{"compound": "La2MgO6Ti", "space_group": "C2/m", "system": "uniaxially strained by +2.4% along [001]", "method": "DFT-r2SCAN", "remark": "without LO-TO splitting", "highest phonon wavenumber at q = 0 (without LO–TO splitting) [cm⁻¹]": 713, "measured": "unstrained La2MgO6Ti (P21/c): highest zone-centre phonon 722.2 cm⁻¹ (powder, Raman)"}
{"compound": "AlCa2GaNb2O10", "space_group": "C2", "method": "r2SCAN+D3(BJ)", "remark": "doubtful: it includes the strain energy of another functional's geometry", "heat of formation [eV atom⁻¹]": -3.04}
{"compound": "Be2Cl5Cs", "space_group": "C2", "method": "DFT-PBEsol", "conduction-band effective mass [m_e]": 0.45}
{"compound": "Bi2Mg2NaRb", "space_group": "P4mm", "method": "TPSS", "remark": "doubtful: the gap is so narrow that the bands may be inverted", "hole effective mass (harmonic mean over directions) [m_e]": 0.419}